As measured, In0.5Ga0.5P (alloy, F-43m) has an electron mass of 0.092 m_e (film, optically detected cyclotron resonance). ordered In0.5Ga0.5P [Cm, No. 8] (2 GPa) was studied in r2SCAN meta-GGA, where its electron effective mass equals 0.13 m0.
Within DFT-LDA, Al2 Ga1 N3 [Immm, No. 71] (-0.8% strain applied along the [100] axis) is found to have an electron effective mass of 0.38 m0.